| Crystal | Symmetry | Case | measured | Theory | Result |
|---|---|---|---|---|---|
| ZnGa14GeN16 | Pmm2, no. 25 | - | - | r2SCANh | calculated band gap 2.56 eV |
| LiZn6Mo16TcO56 | P1, no. 1 | - | - | r2SCAN | volume 18.1 Å³/atom |
| Rb3TlSn4O6 | R3, no. 146 | - | - | r2SCAN | net moment 0.00 μB/atom |
| Rb2Hf3Te7 | P63/m | (10-11) surface | - | r2SCAN+rVV10 | surface energy 0.43 J/m2 |
| CdSnO3 | Pnma | - | optical gap 3.0 eV (at an unstated temperature) | G0W0 with spin-orbit coupling | calculated band gap 2.83 eV |
| RaSnO3 | Pm-3m, no. 221 | - | - | r2SCAN | volume 14.7 Å³/atom |
| LaCo4Ga | Cmmm | - | - | r2SCAN | volume 15.4 Å³/atom |
| (NF4)(AsF6) | P4/n | - | - | rev-vdW-DF2 | energy of formation -1.35 eV/atom |
| La3AsSe3 | R3c | (11-20) surface | - | r2SCAN+rVV10 | surface energy 0.96 J/m2 |
| Ga2CrTe3 | R3m, no. 160 | - | - | r2SCAN+D4 | energy of formation -0.26 eV/atom |
| Ac5Ni2Pd2In | P2/m, no. 10 | - | - | r2SCAN | net moment 0.00 μB/atom |
| Ni5RuPt5Cu | Pmmm | - | - | r2SCAN | bulk modulus 228 GPa |